LiClO4 (Pnma): theory against experiment

Volume
- experiment: 12.05 Å³/atom (diffraction)
- experiment: 11.91 Å³/atom (173 K, diffraction)
- calculated, r2SCAN0: 11.57 Å³/atom
- calculated, DFT-PBEsol: 12.02 Å³/atom
- calculated, AM05: 12.7 Å³/atom
- calculated, DFT-PBE: 12.78 Å³/atom
- calculated, DFT-r2SCAN: 11.79 Å³/atom
- calculated, DFT-HSE06: 12.27 Å³/atom
- calculated, RPBE: 14.13 Å³/atom
- calculated, revPBE+D3: 12.15 Å³/atom
- calculated, r2SCAN+D4: 11.55 Å³/atom
- calculated, vdW-DF3-opt2: 11.72 Å³/atom
- calculated, r2SCAN+rVV10: 11.41 Å³/atom
- calculated, DFT (LDA): 10.91 Å³/atom
- calculated, vdW-DF-cx: 12.08 Å³/atom
- calculated, PBE0: 12.25 Å³/atom

Formation energy
- experiment: -380 kJ/mol, or -0.657 eV per atom (formation enthalpy, at 298 K, by solution calorimetry)
- experiment: -384 kJ/mol, or -0.6633 eV/atom (formation enthalpy, orthorhombic, 298 K)
- experiment: -381 kJ/mol, or -0.6581 eV/atom (formation enthalpy, 298.15 K, evaluated thermochemical table)
- calculated, MS2: -0.521 eV/atom
- calculated, the RPA on formation and cohesion (on r2SCAN's orbitals): -0.55 eV/atom
- calculated, PBE0: -0.559 eV/atom
- calculated, DFT-PBE: -0.555 eV/atom
- calculated, PET-OMATPES (a learned potential that was trained on r2SCAN), at its own relaxed structure and not DFT's: -0.62 eV/atom
- calculated, HSE06+D3: -0.629 eV/atom
- calculated, DFT-HSE06: -0.557 eV/atom
- calculated, BLYP: -0.438 eV/atom
- calculated, DFT-PBEsol: -0.687 eV/atom
- calculated, DFT-r2SCAN: -0.646 eV/atom
- calculated, r2SCAN+D3: -0.687 eV/atom
- calculated, r2SCAN0: -0.623 eV/atom
- calculated, BEEF-vdW: -0.529 eV/atom
- calculated, DFT (LDA): -0.944 eV/atom

Density
- experiment: 2.428 g/cm³ (orthorhombic)
- calculated, DFT-HSE06: 2.4 g/cm³
- calculated, r2SCAN0: 2.54 g/cm³
- calculated, DFT-r2SCAN: 2.5 g/cm³